Calculated properties

orthorhombic HfTiO4 in #65 was studied in MACE-MPA-0+D3(BJ) (machine-learned potential), where its atomic volume equals 11.5 A^3/atom.
Within PET-OMat-S (machine-learned potential), rhombohedral Hg6Mg2SeSTe6 in #160 is found to have an atomic volume of 34.0 A^3/atom.
Within PET-OMAD-S (machine-learned potential), cubic TiZrBa2O6 in #225 (+2% [001] uniaxial strain) is found to have an atomic volume of 13.7 A^3/atom.
tetragonal B2NAs in #115 (-1.5% [001] uniaxial strain) was studied in WC, where its atomic volume equals 9.5 A^3/atom.
Within GGA-PBEsol, MgHfH3 in Cmcm is found to have an atomic volume of 10.0 A^3/atom.
MgCdS2O8 in Amm2 was studied in GGA-PBEsol, where its atomic volume equals 11.8 A^3/atom.
Within r²SCAN, rhombohedral BiSnSbSe4 in #160 (+2% [0001] uniaxial strain) is found to have an atomic volume of 27.5 A^3/atom.
tetragonal CrWTa2N2 in #99 was studied in r²SCAN, where its atomic volume equals 11.7 A^3/atom.
trigonal Nb2Hf4CN5 in #164 was studied in r²SCAN, where its atomic volume equals 11.4 A^3/atom.
Within PET-MAD-S 1.6 (machine-learned potential), TlPbClI2 in P4/mmm (at 4.5 GPa) is found to have an atomic volume of 37.7 A^3/atom.
Within GGA-PBE, cubic sodium tantalate is found to have an atomic volume of 12.4 A^3/atom. In experiments on NaTaO3 (Pm-3m), the volume is 12.15 Å³/atom (diffraction).
trigonal ZrHf2C2N in #156 ((0001) biaxial strain, ε = +2.4%) was studied in PET-OMat-S (machine-learned potential), where its atomic volume equals 12.9 A^3/atom.
HfO2 in Pca21 (at 7.5 GPa) was studied in MACE-MPA-0 (machine-learned potential), where its atomic volume equals 10.9 A^3/atom. Experiment gives HfO2 (P21/c) at ambient pressure a volume of 11.53 Å³/atom (diffraction).
CoRh2O4 in Fd-3m was studied in GGA-PBE, where its atomic volume equals 11.2 A^3/atom.
Within PET-OMAD-S (machine-learned potential), trigonal Zn5MgS4Te2 in #156 ((0001) biaxial strain, ε = +3%) is found to have an atomic volume of 23.5 A^3/atom.
hexagonal CdCaGeP2 in #186 was studied in SevenNet-l3i5 (machine-learned potential), where its atomic volume equals 23.9 A^3/atom.